| formula | space group | method | lattice thermal conductivity along the a axis at 300 K from the Boltzmann transport equation with r2SCAN [W m-1 K-1] | BTE-calculated b-direction phonon thermal conductivity κ_ph at 300 K in r2SCAN [W m-1 K-1] | κ_L,c(300 K) from DFT (r2SCAN) + phonon BTE [W m-1 K-1] | phonon mean free path at 50% cumulative lattice thermal conductivity at 300 K (BTE, r2SCAN) [nm] | direction-averaged phonon thermal conductivity of the isotopically pure crystal at 300 K from the Boltzmann transport equation with r2SCAN [W m-1 K-1] | proportion of heat-carrying phonon scattering due to four-phonon interactions in an r2SCAN BTE calculation at 300 K [%] | lab value |
|---|---|---|---|---|---|---|---|---|---|
| wurtzite-stannite copper zinc silicon selenide | - | r²SCAN | 4.98 | 4.22 | 5.42 | 163.8 | 4.92 | 13.0 | - |
| PdTeBrCl | P-1 | r²SCAN+rVV10 | 2.38 | 2.82 | 1.09 | 15.5 | 2.09 | 10.0 | - |
| ilmenite-type zinc metagermanate | - | r²SCAN | 10.66 | 10.66 | 7.02 | 44.5 | 9.61 | 10.6 | - |
| KLiZnO2 | C2/m | r²SCAN | 3.28 | 6.23 | 2.84 | 14.6 | 4.02 | 13.3 | - |
| silver(III) oxide (Ag2O3) | #43 | r²SCAN | 33.57 | 24.18 | 12.98 | 84.8 | 23.99 | 5.6 | - |
| In2Ba3O6 | #139 | r²SCAN | 2.63 | 2.63 | 1.90 | 10.4 | 2.39 | 18.9 | - |
| Ti2Ba3O7 | #42 | r²SCAN | 5.05 | 2.81 | 4.41 | 41.8 | 4.10 | 7.0 | - |
| orthorhombic samarium aluminate | - | r²SCAN | 8.52 | 7.62 | 9.93 | 58.7 | 8.80 | 5.8 | - |
| ZnSrB2O5 | #5 | r²SCAN | 4.12 | 2.69 | 2.14 | 22.5 | 2.99 | 17.6 | - |
| chalcopyrite BeGeP2 | - | r²SCAN | 66.40 | 66.40 | 69.90 | 523.5 | 80.68 | 5.4 | - |
| Be2MgTe3 | #9 | r²SCAN+rVV10 | 16.02 | 14.66 | 15.77 | 127.9 | 17.57 | 10.0 | - |
| ordered In0.2Al0.8Sb | #44 | r²SCAN+rVV10 | 23.66 | 15.79 | 17.97 | 487.6 | 19.38 | 15.3 | - |
| NaRbTe | #129 | r²SCAN+rVV10 | 2.14 | 2.14 | 1.39 | 18.0 | 1.91 | 23.0 | - |
| silicon monosulfide (SiS) | #36 | r²SCAN+rVV10 | 21.31 | 1.37 | 16.25 | 22.2 | 13.14 | 22.0 | - |
| AlTaO4 | Pbcn | r²SCAN | 13.99 | 6.96 | 12.56 | 47.4 | 11.22 | 4.8 | AlTaO4 (C2/m): thermal conductivity = 3.9 W/(m K) (polycrystal, 94.5% dense, 298 K, laser flash with DSC heat capacity) |
| Cu2ZnO4 | I41/amd | r²SCAN | 32.48 | 32.48 | 6.99 | 50.9 | 24.98 | 6.0 | - |
| LuScO3 | P63cm | r²SCAN | 9.50 | 9.50 | 8.13 | 73.0 | 9.09 | 6.4 | LuScO3 (cubic sesquioxide, Ia-3): thermal conductivity = 3.9 W/(m K) (single crystal, undoped) |
| zinc silicate-III | #62 | r²SCAN | 8.82 | 12.79 | 12.70 | 117.8 | 11.74 | 8.8 | - |
| Na2GeS3 | P21/c | r²SCAN+rVV10 | 1.16 | 0.84 | 1.45 | 13.9 | 1.16 | 12.4 | - |
| ordered Mg0.5Zn0.5SiP2 | #82 | r²SCAN | 19.32 | 19.32 | 19.52 | 324.2 | 20.01 | 6.0 | - |
| sodium sulfite (Na2SO3) | #147 | r²SCAN | 1.27 | 1.27 | 0.87 | 4.0 | 1.14 | 42.8 | - |
| GaIn2Cu3S6 | #5 | r²SCAN | 6.71 | 7.12 | 6.76 | 182.6 | 6.87 | 15.4 | - |
| MgZn2BeO4 | I-42m | r²SCAN | 30.18 | 30.18 | 26.19 | 82.5 | 31.29 | 5.0 | - |
| ordered Ga1.75Al0.25O3 | #2 | r²SCAN | 12.40 | 12.76 | 14.37 | 107.1 | 13.34 | 3.0 | - |
| stannite-type copper magnesium tin sulfide | - | r²SCAN | 6.01 | 6.01 | 5.37 | 126.6 | 5.84 | 17.4 | - |
| LuAP perovskite | - | r²SCAN | 10.33 | 11.50 | 11.42 | 85.2 | 11.12 | 5.9 | thermal conductivity = 11 W/(m K) (perovskite, single crystal, 298 K, undoped, approximate average of literature data), thermal conductivity = 11 W/(m K) (perovskite, single crystal, undoped, approximate literature average) |
| In2GeS | #122 | r²SCAN+rVV10 | 8.62 | 8.62 | 7.99 | 117.1 | 8.52 | 23.0 | - |
| ilmenite-type zinc metatitanate | #148 | r²SCAN | 6.45 | 6.45 | 5.23 | 32.6 | 6.09 | 13.6 | - |
| LuBa2SbO6 | #225 | r²SCAN | 5.67 | 5.67 | 5.67 | 12.0 | 5.68 | 17.4 | - |
| skutterudite Sn3Ir2S3 | R-3 | r²SCAN | 9.34 | 9.34 | 10.95 | 206.5 | 10.00 | 3.0 | - |
| calcium tungstate (CaWO4) | #88 | r²SCAN | 2.93 | 2.93 | 2.65 | 11.1 | 2.85 | 5.0 | thermal conductivity = 4.6 W/(m K) (single crystal) |
| AlInZn3O6 | #160 | r²SCAN | 30.58 | 30.58 | 14.87 | 127.1 | 26.54 | 7.0 | - |